GeNiZr in Pnma
functional: DFT-r2SCAN
volume: 15.5 Å³ per atom

Ta5As4 in I4/m
functional: DFT-r2SCAN
volume: 18.5 Å³ per atom
measured: volume 18.29 Å³/atom (diffraction)

PdSi3P4 in P-43m
functional: r2SCAN+rVV10
volume: 18.2 Å³ per atom

B₆Cr₂Th in Immm
functional: DFT-r2SCAN
volume: 9.4 Å³ per atom
measured: volume 9.67 Å³/atom (diffraction)